Simulation summary

When MnCl3 [C2/c] is calculated with r2SCAN+U, the formation energy from the elements is -1.17 eV atom⁻¹.
When MgAs2O6 [P-31m] is calculated with r2SCAN meta-GGA, the D_calc is 5.00 g/cm^3, the energy above the lowest-energy combination of other phases is -49 meV/atom and the cohesive energy per atom is 4.49 eV atom⁻¹.
We ran r2SCAN+rVV10 on K2NaGaP2 [Ibam] and found that its D_calc is 2.59 g/cm^3, its energy above the lowest-energy combination of other phases is -50 meV/atom and its cohesive energy per atom is 2.79 eV atom⁻¹. As measured, it has a density of 2.521 g/cm³ (orthorhombic, X-ray density).
We ran DFT (PBE) on monoclinic V6C5 [C2/m] and found that its magnetic moment per atom is 0.00 μB/atom.
We ran r2SCAN+rVV10 on AgBaScSe3 [Cmcm] and found that its volume is 25.1 A^3/atom.
When ZrIn [P4/mmm] is calculated with r2SCAN meta-GGA, the volume is 21.9 A^3/atom.
We ran r2SCAN meta-GGA on USi2B2 [C2/m] and found that its calculated bandgap energy is 0.00 eV.
We ran r2SCAN+U on Sr3CrO5 [Pmmn] (remark: the magnetic order is undecided) and found that its magnetic moment per atom is 0.00 μB/atom.
When Na4P2S7 [C2] is calculated with r2SCAN+rVV10, the magnetic moment per atom is 0.00 μB/atom.
When SrEu(CO3)2 [Pm] is calculated with r2SCAN meta-GGA, the calculated minimum vertical gap between the valence and conduction bands is 0.90 eV.
When CoPtO4 [Pmn21] is calculated with r2SCAN meta-GGA, the calculated bandgap energy is 0.00 eV.
We ran r2SCAN+rVV10 on VO(PO4) [P4/nmm] and found that its G-modulus is 48 GPa and its Young's modulus E is 119 GPa.
When LiCoFeF6 [P321] is calculated with r2SCAN+U, the volume is 10.7 A^3/atom.
We ran HSE06 hybrid DFT on AgInI2 [I4/mcm] and found that its calculated minimum vertical gap between the valence and conduction bands is 1.34 eV, its D_calc is 5.75 g/cm^3 and its energy above the lowest-energy combination of other phases is 29 meV/atom.
We ran r2SCAN+rVV10 on zavaritskite (BiOF) [P4/nmm] and found that its D_calc is 9.45 g/cm^3, its energy above the lowest-energy combination of other phases is -33 meV/atom and its cohesive energy per atom is 4.11 eV atom⁻¹. Measurements on it find a density of 9.21 g/cm³ (zavaritskite, from X-ray cell).
When NbVO2F4 [P1] is calculated with r2SCAN+rVV10, the site magnetic moment (max.) is 1.42 μ_B, the magnetic polarization J is 0.00 T and the energy of the lowest non-ferromagnetic order relative to the ferromagnetic state is -7 meV per magnetic atom.
We ran r2SCAN meta-GGA on Ca2ZrGeN4 [I-4] and found that its magnetic moment per atom is 0.00 μB/atom.
When Zr6Ti7B16 [Immm] is calculated with r2SCAN meta-GGA, the magnetic moment per atom is 0.03 μB/atom.
We ran DFT (PBE) on Eu2O(O2)2 [P-3m1] and found that its D_calc is 6.27 g/cm^3, its energy above the lowest-energy combination of other phases is 418 meV/atom, its cohesive energy per atom is 4.44 eV atom⁻¹ and its electronic density of states at the Fermi level N(EF) is 1.45 per eV per atom.
We ran r2SCAN+rVV10 on Li2CaGeO4 [I-42m] and found that its D_calc is 3.71 g/cm^3, its energy above the lowest-energy combination of other phases is -23 meV/atom and its cohesive energy per atom is 5.11 eV atom⁻¹.
When B2H6 [C2/m] is calculated with r2SCAN+D4, the volume is 9.1 A^3/atom. When B2H6 (P21/c) is measured, the volume is 9.92 Å³/atom (diffraction).
When CsV(CO3)2 [R-3] is calculated with r2SCAN meta-GGA, the magnetic moment per atom is 0.00 μB/atom.
When Ta2Os4IrPt [I4/mmm] is calculated with DFT (PBE), the formation energy from the elements is -0.34 eV atom⁻¹.
When U2B2N [R-3m] is calculated with r2SCAN meta-GGA, the formation energy from the elements is -0.90 eV atom⁻¹.
We ran a study of an altermagnet's splitting in HSE06 (with r2SCAN+rVV10's k-mesh correction) on MnGeP2 [I-42d] (remark: from a coarse k-mesh) and found that its mean altermagnetic spin-splitting energy calculated with the HSE06 hybrid functional is 0.049 eV.
When Tl2Ba4Cu2O9 [Pmmm] is calculated with r2SCAN meta-GGA, the energy above the lowest-energy combination of other phases is 12 meV/atom.
We ran DFT (PBE) on MgClF [Pnma] and found that its magnetic moment per atom is 0.00 μB/atom.
When Ca4FeO5 [R-3m] is calculated with r2SCAN+rVV10, the D_calc is 3.86 g/cm^3, the energy above the lowest-energy combination of other phases is 70 meV/atom and the cohesive energy per atom is 5.66 eV atom⁻¹.
When WOsB [Ima2] is calculated with r2SCAN meta-GGA, the G-modulus is 143.1 GPa and the Young's modulus E is 381 GPa.
We ran r2SCAN+U+rVV10 on gamma-Ni2SiO4 and found that its magnetic moment per atom is 0.00 μB/atom.
We ran r2SCAN meta-GGA on TlRuO3 [Pm-3m] and found that its magnetic moment per atom is 0.00 μB/atom.
When NiVN [P3m1] is calculated with r2SCAN meta-GGA, the volume is 9.5 A^3/atom.